Crystal  Symmetry  lab value  Method  Remark  E_f [eV per atom]
rhombohedral Li2Cr3OsO8  R3m  -  PBE+U  -  -2.16
monoclinic In6AlSb2As5  Cm  -  PET-OMat-S (machine-learned potential)  -  -0.21
rutile-type silica  -  formation enthalpy -874.4 kJ/mol, or -3.0207 eV/atom (stishovite, 298 K)  r2SCAN  -  -2.92
Ge5Se2Te3  R-3m  -  r2SCAN  -  -0.05
C15 CeMg2  Fd-3m  -  MACE-MPA-0 (machine-learned potential)  -  0.02
cubic sodium magnesium fluoride  Pm-3m  NaMgF3 (Pnma): formation enthalpy -1702 kJ/mol (powder, 298 K, precipitation calorimetry)  LDA  doubtful: it includes the strain energy of another functional's geometry  -3.43
tetragonal VSbO3  P4mm  -  rev-vdW-DF2  not the ground state  -1.79
rhombohedral potassium tantalate  R3m  KTaO3 (perovskite, Pm-3m): formation enthalpy -1408 kJ/mol (powder, calorimetry)  PBE  -  -2.66
rhombohedral TiCrO3  R32  -  PBE  -  -2.41
orthorhombic Cd2InC  Cmcm  -  PBE  -  0.85
trigonal Ti2TaCu3  P3m1  -  PBEsol  -  0.16
monoclinic Li2C3  C2/m  -  PBE+D3(BJ)  -  0.23